| compound | space group | system | method | result | experiment |
|---|---|---|---|---|---|
| monoclinic Pt₃Se₄Te₂ | No. 12 | pH: 1 | a Pourbaix diagram (r2SCAN, with tabulated energies of ions and oxides) | driving force to decompose in water at pH 1 and 0.8 V 0.37 eV per atom; share of its atoms other than O and H that dissolve or leave as gas at pH 1 and 0.8 V 67 %; volume of the solids with oxygen that it turns into at pH 1 and 0.8 V, over its own 0.0 | - |
| tetragonal F₆InKRb₂ | No. 131 | - | DFT (r2SCAN) | volume 23.3 Å³ per atom | F6InKRb2 (Fm-3m): volume 18.78 Å³/atom (298 K, diffraction) |
| Ni2Mo3O8 | P63mc | compare: mixture | LDA against the same mixture | energy in LDA above the mixture of its competing phases -11 meV per atom | - |
| monoclinic CuMg₃NiO₅ | No. 8 | - | r2SCAN+U | largest atomic moment 1.65 μB; magnetisation 0.00 T; lead of parallel spins over the best other order -61 meV per magnetic atom | - |
| rhombohedral Cl₇TiY | No. 146 | - | r2SCAN+D4 | magnetic moment 0.00 μB per atom | - |
| tetragonal Cl₄RbTl | No. 88 | - | DFT (r2SCAN) | density 3.59 g/cm³; energy above competing phases -2 meV/atom; cohesive energy 2.72 eV/atom | - |
| hexagonal AsBaCs₃I₂ | No. 187 | - | DFT (r2SCAN) | formation energy -1.34 eV per atom | - |
| cubic CoS (cobalt(II) sulfide) | No. 216 | NM calculation | DFT (r2SCAN) | formation energy -0.28 eV per atom | CoS (α): formation enthalpy -19.3 kcal/mol (298 K, precipitated) |
| tetragonal CdGeSe₄Tl₂ | No. 121 | - | DD-r2SCANH with spin-orbit coupling | calculated band gap 1.21 eV | band gap 1.71 eV (tetragonal) |
| tetragonal CsN₂Nb | No. 122 | - | r2SCANh | calculated band gap 2.67 eV | - |
| monoclinic Cl₆In₃Y | No. 4 | - | r2SCAN+rVV10 | density 3.63 g/cm³; cohesive energy 3.69 eV/atom | - |
| YbAuPb | F-43m | - | DFT-PBE | volume 27.8 Å³ per atom | - |
| triclinic EuNaO₆Ti₂ | No. 1 | U: 5, valence: 3 | r2SCAN+U, with Eu³⁺ and U = 5 eV | position of the highest filled 4f level by r2SCAN+U -3.4 eV; position of the lowest empty 4f level by r2SCAN+U 2.3 eV | - |
| hexagonal LiCl (lithium chloride) | No. 186 | - | DD-r2SCANH | excess of the least direct gap over the band gap by DD-r2SCANH 0.00 eV | - |
| hexagonal CaCuP | No. 194 | - | r2SCAN+rVV10 | volume 18.1 Å³ per atom | - |
| orthorhombic CoGa₂Mn₅ | No. 31 | - | DFT (r2SCAN) | density 7.14 g/cm³; cohesive energy 3.51 eV/atom; states at Fermi level 0.38 per eV per atom | - |